Calculated properties

We ran HSE on SrHgHf2O6 (Cmcm) and found that its calculated least direct gap is 3.57 eV and its calculated band gap with spin-orbit coupling is 3.55 eV. We ran HSE on Na3Cd4VS8 (#81) and found that its calculated least direct gap is 1.88 eV and its calculated band gap with spin-orbit coupling is 1.86 eV. When Fe2TiO5 (#9) is calculated with HSE, the calculated least direct gap is 3.46 eV, the density is 4.84 g/cm³ and the energy above competing phases is 65 meV/atom. Measurements on Fe2TiO5 (pseudobrookite, Cmcm) find a density of 4.33 g/cm³. Measurements on Fe2TiO5 (alloy, Cmcm) find a smallest direct gap of 2.16 eV (diffuse reflectance). We ran HSE on TlPb2BiO4 (#31) and found that its calculated least direct gap is 2.90 eV. When Na3FeSc2Ir2O9 (#160) is calculated with HSE, the calculated least direct gap is 1.65 eV. When antipovite (Cu5O2(PO4)2) is calculated with HSE, the calculated least direct gap is 3.45 eV, the density is 4.47 g/cm³ and the energy above competing phases is -4 meV/atom. We ran HSE on BaMn2P2 (#139) and found that its calculated least direct gap is 1.22 eV. We ran r²SCAN+rVV10 on Hf2SnO6 (#136) and found that its calculated least direct gap is 3.59 eV.